CuIrLa in Imma, No. 74 | HSE06 hybrid DFT | volume per atom: 18.4 Å³ per atom
ZnCrO2 in R-3m, No. 166 | DFT (PBEsol) | volume per atom: 11.2 Å³ per atom
ZnAu4Hf in F-43m, No. 216 | PET-OMat-S (machine-learned potential) | volume per atom: 19.0 Å³ per atom
SiO2 in P212121, +1% biaxial strain in the (001) plane | MACE-MPA-0 (machine-learned potential) | volume per atom: 15.8 Å³ per atom; vs lab value: unstrained SiO2 (P212121): volume 15.57 Å³/atom (diffraction)
ZrMnGe in I4/mmm, +1.5% uniaxial strain along [001] | BEEF-vdW | volume per atom: 16.7 Å³ per atom
Al3Pt2Nb in P4/mmm, No. 123 | rMS-RPBEl | volume per atom: 15.2 Å³ per atom
Tl2BaSe2O8 in R-3m, No. 166 | HISS+SOC | volume per atom: 17.3 Å³ per atom
MgHg2STe2 in I-4m2, No. 119 | PET-MAD-S 1.6 (machine-learned potential) | volume per atom: 31.6 Å³ per atom
Al3Sc5C in P63/mcm, No. 193 | PET-OMAD-S (machine-learned potential) | volume per atom: 19.1 Å³ per atom
CrTa2HfC3 in R3m, No. 160 | r2SCAN meta-GGA (remark: doubtful: a missing or small moment may come from starting with too little spin, or none) | volume per atom: 11.9 Å³ per atom
MoRb4S4 in P-43m, No. 215 | DFT (PBEsol) | volume per atom: 32.0 Å³ per atom
C12H12CrO6 in R3, No. 146, at 1 GPa | HSE06+D3(BJ) | volume per atom: 9.2 Å³ per atom; vs lab value: C12H12CrO6 (R3) at ambient pressure: volume 10.30 Å³/atom (293 K, diffraction)
Co2PtAl4 in R3m, R3m order with 75% unlike pairs | r2SCAN meta-GGA | volume per atom: 13.5 Å³ per atom
Lu3C2 in P-3m1, No. 164 | r2SCAN meta-GGA | volume per atom: 19.0 Å³ per atom
FePO in P21/c | DFT (PBEsol) | volume per atom: 10.4 Å³ per atom
VNbBr6 in Fm-3m, No. 225, at 3 GPa | PET-OMat-S (machine-learned potential) | volume per atom: 32.5 Å³ per atom
xenon in P63/mmc, No. 194, at 8 GPa | r2SCAN+D3(BJ) | volume per atom: 37.0 Å³ per atom
tin(II) oxalate in C2/c, No. 15 | r2SCAN+rVV10 | volume per atom: 13.2 Å³ per atom
C5H4N2O3Se2 in P-1, No. 2 | rVV10 | volume per atom: 11.7 Å³ per atom
FeNa2H4 in I4/mmm, No. 139 | DFT-LDA | volume per atom: 8.8 Å³ per atom
NiAs-type aluminum phosphide | DFT (PBEsol) | volume per atom: 15.9 Å³ per atom
CuLaSbS in R-3m, No. 166 | DFT (PBEsol) | volume per atom: 24.3 Å³ per atom
Ag5Si3 in C2/m | r2SCAN meta-GGA | volume per atom: 17.3 Å³ per atom
SnAl3IrY3Ge in P-6, No. 174, -0.75% uniaxial strain along [11-20] | DFT (PBEsol) | volume per atom: 20.2 Å³ per atom
HfPo in Fm-3m, No. 225 | DFT (PBEsol) | volume per atom: 26.3 Å³ per atom; vs lab value: HfPo (P63/mmc): volume 23.95 Å³/atom (diffraction)
SnGaZnAs3 in Imm2, No. 44 | BEEF-vdW | volume per atom: 26.1 Å³ per atom
TlAsP2S6 in P21 | PET-MAD-S 1.6 (machine-learned potential) | volume per atom: 25.5 Å³ per atom
In3PAs2 in I-4m2 | HSE06 hybrid DFT | volume per atom: 27.5 Å³ per atom
ordered Hf0.25Zr0.75P in P-6m2, No. 187, P-6m2 order with 20% unlike pairs | DFT (PBEsol) | volume per atom: 18.0 Å³ per atom
FeSn4 in P4/mcc, +0.5% biaxial strain in the (001) plane | N12 | volume per atom: 22.0 Å³ per atom
ordered Ti1.5Zr0.5BiP in P-3m1, No. 164, P3m1 order with 4% unlike pairs | DFT (PBEsol) | volume per atom: 19.0 Å³ per atom
CoTi3S6 in R3, No. 146, R3 order with 55% unlike pairs | r2SCAN meta-GGA | volume per atom: 17.6 Å³ per atom